Simulation summary

At the DFT-r2SCAN level, Ag3LaSb2 (space group P-3m1) (shear strain of +3.38% between the [1-100] and [11-20] directions) shows a mean NN distance of 2.885 angstrom, a min. La–1NN distance of 3.227 angstrom and a longest La bond length in the first coordination shell of 3.298 angstrom.

According to SevenNet-l3i5 (machine-learned potential), Ti2BaO5 (space group C2/m) has a volume of 13.2 Å³/atom. When it is measured, the volume is 12.68 Å³/atom (diffraction).